Simulation summary

CuInHf2O6 (#146), neutral Hf vacancy defect (Vac_Hf) (site 1 of 2), simulation box of 40 atoms
functional: GGA-PBEsol
remark: doubtful: a missing or small moment may come from starting with too little spin, or none
theoretical widest band gap in the vicinity of the Fermi level: 2.269 eV

TiS3 (#11), Te incorporated on the S sublattice (Te_S) (site 2 of 3), on 1 of 24 sublattice sites
functional: PBE0-1/3
theoretical widest band gap in the vicinity of the Fermi level: 2.355 eV
theoretical occupied-unoccupied gap: 2.355 eV
lab value: undoped TiS3 (P21/m): band gap = 0.9 eV (77 K, photocurrent spectroscopy)

ordered Cd0.5Hg0.5Se0.25Te0.75 (#38)
functional: HSE
theoretical widest band gap in the vicinity of the Fermi level: 0.461 eV
theoretical occupied-unoccupied gap: 0.461 eV

MnBi2S4 (#2), Fe incorporated on the Mn sublattice (Fe_Mn) (site 2 of 2), on 1 of 4 sublattice sites
functional: HSE
remark: not the ground state
theoretical widest band gap in the vicinity of the Fermi level: 1.997 eV
theoretical occupied-unoccupied gap: 1.997 eV
total spin moment per cell: 19 Bohr magnetons
maximum spin magnetic moment on a single atom: 4.572 Bohr magnetons

beta-Li3TaO4
functional: HSE
theoretical widest band gap in the vicinity of the Fermi level: 6.302 eV
theoretical occupied-unoccupied gap: 6.302 eV
lab value: smallest direct gap = 4.85 eV (diffuse reflectance)

Mg4PbSe5 (#44), Te incorporated on the Se sublattice (Te_Se) (next to 4 Mg), dopant: Te, 10%
functional: HSE
theoretical widest band gap in the vicinity of the Fermi level: 2.214 eV
theoretical occupied-unoccupied gap: 2.214 eV

Ga2SeTe2 (#8), Hg incorporated on the Ga sublattice (Hg_Ga) (next to 1 Se and 3 Te), on 1 of 12 sublattice sites
functional: HSE
theoretical widest band gap in the vicinity of the Fermi level: 0.550 eV
theoretical occupied-unoccupied gap: 0.000 eV
lab value: undoped Ga2SeTe2 (defect zincblende with ordered vacancy planes, F-43m): band gap = 1.22 eV (optical transmission and reflectance)

Cr3Mn3O8 (#12)
functional: HISS
remark: not the ground state
theoretical widest band gap in the vicinity of the Fermi level: 3.105 eV
theoretical occupied-unoccupied gap: 3.105 eV
maximum spin magnetic moment on a single atom: 4.274 Bohr magnetons

Mg3Zn5S7Se (P3m1)
functional: GGA-PBEsol
theoretical widest band gap in the vicinity of the Fermi level: 1.676 eV
theoretical occupied-unoccupied gap: 1.676 eV

CaAl2SiO6 (#9), Sn incorporated on the Al sublattice (Sn_Al) (6-fold site), on 1 of 8 sublattice sites
functional: HSE
theoretical widest band gap in the vicinity of the Fermi level: 3.617 eV
theoretical occupied-unoccupied gap: 1.087 eV
total spin moment per cell: 1 Bohr magnetons
maximum spin magnetic moment on a single atom: 0.225 Bohr magnetons

GaVO4 (#63), Ge incorporated on the Ga sublattice (Ge_Ga), on 1 of 6 sublattice sites
functional: r2SCAN+D3(BJ)
theoretical widest band gap in the vicinity of the Fermi level: 3.167 eV
theoretical occupied-unoccupied gap: 0.000 eV

Ca4LuB3O10 (#8), neutral B vacancy defect (Vac_B) (site 2 of 2), simulation box of 36 atoms
functional: HSE
theoretical widest band gap in the vicinity of the Fermi level: 2.957 eV
theoretical occupied-unoccupied gap: 2.358 eV
total spin moment per cell: 1 Bohr magnetons
maximum spin magnetic moment on a single atom: 0.567 Bohr magnetons

NaHf2N3 (#164), Sr incorporated on the Na sublattice (Sr_Na), on 1 of 4 sublattice sites
functional: HSE
theoretical widest band gap in the vicinity of the Fermi level: 2.171 eV
theoretical occupied-unoccupied gap: 0.000 eV

Fr2TlTaO4 (#44), S incorporated on the O sublattice (S_O) (5-fold site), dopant: S, 25%
functional: DD-RSH-CAM
theoretical widest band gap in the vicinity of the Fermi level: 5.423 eV
theoretical occupied-unoccupied gap: 5.423 eV

BaSrNCl (#160), neutral Sr vacancy defect (Vac_Sr), simulation box of 28 atoms
functional: DD-r2SCANH
remark: doubtful
theoretical widest band gap in the vicinity of the Fermi level: 1.354 eV

Bi2GeO5 (Cm)
functional: DFT-LDA
theoretical widest band gap in the vicinity of the Fermi level: 1.869 eV
theoretical occupied-unoccupied gap: 1.869 eV
lab value: Bi2GeO5 (orthorhombic, Cmc21): optical gap = 3.35 eV (powder, nanostructure, from absorption edge near 370 nm, nanosheet microflowers, UV-vis diffuse reflectance)

SrSeO4 (#14), Sc incorporated on the Sr sublattice (Sc_Sr), on 1 of 4 sublattice sites
functional: GGA-PBEsol
remark: doubtful
theoretical widest band gap in the vicinity of the Fermi level: 1.482 eV

LuSbI6 (#5), Br incorporated on the I sublattice (Br_I) (site 3 of 3), on 1 of 24 sublattice sites
functional: HSE06+D3(BJ)
theoretical widest band gap in the vicinity of the Fermi level: 3.128 eV
theoretical occupied-unoccupied gap: 3.128 eV

GaAl5As6 (#115)
functional: mBJ
theoretical widest band gap in the vicinity of the Fermi level: 2.158 eV
theoretical occupied-unoccupied gap: 2.158 eV

MoO3 (#1), neutral O vacancy defect (Vac_O) (site 12 of 12), simulation box of 32 atoms
functional: SCAN+rVV10
theoretical widest band gap in the vicinity of the Fermi level: 1.255 eV
theoretical occupied-unoccupied gap: 0.000 eV
lab value: undoped MoO3 (Pnma): band gap = 2.9 eV (crystalline)

ordered Sr0.25Ca0.75O (#221), Ag incorporated on the Sr sublattice (Ag_Sr), on 1 of 4 sublattice sites
functional: r²SCAN
theoretical widest band gap in the vicinity of the Fermi level: 2.978 eV
theoretical occupied-unoccupied gap: 0.000 eV

ordered Hf0.75Ti0.25SSe (#164)
functional: HSE06+D3(BJ)
theoretical widest band gap in the vicinity of the Fermi level: 0.528 eV
theoretical occupied-unoccupied gap: 0.528 eV

InAl2NP2 (I-4m2), neutral Al-on-P antisite, 30-atom cell
functional: DSH
theoretical widest band gap in the vicinity of the Fermi level: 0.696 eV
theoretical occupied-unoccupied gap: 0.505 eV

CsBeBr3 (Cmc21), Te substituting for Br (next to 2 Be), 1 in 18
functional: GAM
theoretical widest band gap in the vicinity of the Fermi level: 2.726 eV
theoretical occupied-unoccupied gap: 0.782 eV